Simulation summary

Ba₂O₆PSb (space group Fm3̄m, #225); GGA-PBEsol (remark: doubtful); orientationally averaged effective hole mass (harmonic average) 0.962 m₀
VMn7C2 (space group P4/mmm); vdW-DF-C09 (remark: doubtful); net magnetization 0.0 μ_B/atom
ZrNbSi2 (space group Pmmm), at 2.5 GPa; GGA-PBE (remark: without LO-TO splitting); highest-frequency Γ mode without LO–TO splitting 391 cm⁻¹
GeSi3C3Sn (space group P3m1), at 12 GPa; LDA; volume per atom 13 Å^3/atom
CuNaO (space group P4/mmm, #123); GGA-PBE; Γ-point frequency of the computational cell's topmost phonon branch 737.8 cm⁻¹
OsSb₂ (space group Pnnm, #58), uniaxial [100] strain of -2%; r²SCAN; volume per atom 22 Å^3/atom [experimental value: unstrained OsSb2 (Pnnm): volume 21.26 Å³/atom (diffraction)]
CGeTi₂ MAX phase (space group P6₃/mmc, #194); GGA-PBE; volume per atom 13 Å^3/atom
2H-CuGaO₂ (space group P6₃/mmc, #194), biaxial ε∥ = -0.5%, (112̄0) plane; LDA; calculated Eg^dir 1.938 eV [experimental value: unstrained CuGaO2 (Pna21): band gap 1.47 eV (powder, diffuse reflectance absorption edge)]